Compound, Symmetry, System, Method, Remark, Magnetization M [Bohr magnetons per atom], lab value
FeCr2Se4, C2/m, -, DFT (LDA), -, 0.83, -
LiTl2TiCl6, P-3m1, "(10-10) surface, 17.8 Å film", DFT (LDA), -, 0.10, -
KRbMnF5, Pmmm, -, DFT (r2SCAN), -, 0.50, -
Mn2Fe3Al3(010) surface, Immm, 5.9 Å film, DFT (PBEsol), doubtful, 0.54, -
FeCuAs2O6, R3, -, DFT (PBEsol), -, 0.30, -
Fe4Pt5, I4/mmm, -, hybrid DFT (HSE06), -, 1.78, -
Co2PtNi2, -, "(110)-oriented film, about 7 Å thick (on the ordered crystal's own axes), with Pd for the outermost Pt", BEEF-vdW, -, 1.02, -
MnSn4TeSe4, I4/m, -, DFT (PBEsol), -, 0.50, -
Ba3MnN3, P6_3/m, -, DFT (r2SCAN), doubtful, 0.28, -
CrSbS3(001) surface, Pnma, 6.3 Å film, DFT (LDA), -, 0.60, -
MoRuNi, -, "(010)-oriented film, about 8 Å thick (on the ordered crystal's own axes), with Co for the outermost Ni", hybrid DFT (HSE06), -, 0.35, -
L12 CrPt3(311) surface, Pm-3m, 7.0 Å film, DFT (PBEsol), -, 0.69, -
BaSrNiF6, P3m1, -, mBJ, -, 0.22, -
Cu2Co8Ni, C2/m, -, HSE03, -, 1.47, -
BaFe2P2O8, R-3, -, hybrid DFT (HSE06), -, 0.62, -
Co2Pd, P-62m, -, DFT (PBEsol), -, 1.28, -
In2FeCo9N3, P-3m1, -, DFT (r2SCAN), -, 0.98, -
Co5MoSi4, P4/mmm, -, BEEF-vdW, -, 0.25, -
TiMoCo3Pt3, P-4m2, -, TM, -, 0.43, -
Co4Ni5(100) surface, I4/mmm, 11.0 Å film, hybrid DFT (HSE06), -, 1.33, -
RbNiBr3(11-20) surface, P6_3/mmc, 7.2 Å film, hybrid DFT (HSE06), not the ground state, 0.40, -
ScVO3, R3c, -, hybrid DFT (HSE06), -, 0.40, -
MnFeCoPd8, Cm, -, DFT (PBEsol), doubtful, 1.02, -
Li2UN2(11-20) surface, P-3m1, 3.4 Å film, PBEsol+SOC, -, 0.27, -
VSnO4(110) surface, I4_1md, 9.2 Å film, hybrid DFT (HSE06), -, 0.17, -
HoH3O3, P6_3/m, -, DFT (r2SCAN), -, 0.57, "net moment = 1.09 μB/atom (along c, by magnetisation measurements, on a single crystal)"
DyAu2In, Fm-3m, -, WC, -, 1.20, -
Fe2Nb2O7, C2/m, -, hybrid DFT (HSE06), -, 0.73, -
Cr4CuTe8, F-43m, -, vdW-DF-C09, -, 0.81, -
IrNi4, I4/m, -, DFT (LDA), doubtful: the smearing may have much effect on the result, 0.00, -
Fe7Ga3(110) surface, C2/m, 10.5 Å film, BEEF-vdW, -, 1.67, -
MoPt6Ni5, Immm, -, DFT (PBEsol), -, 0.18, -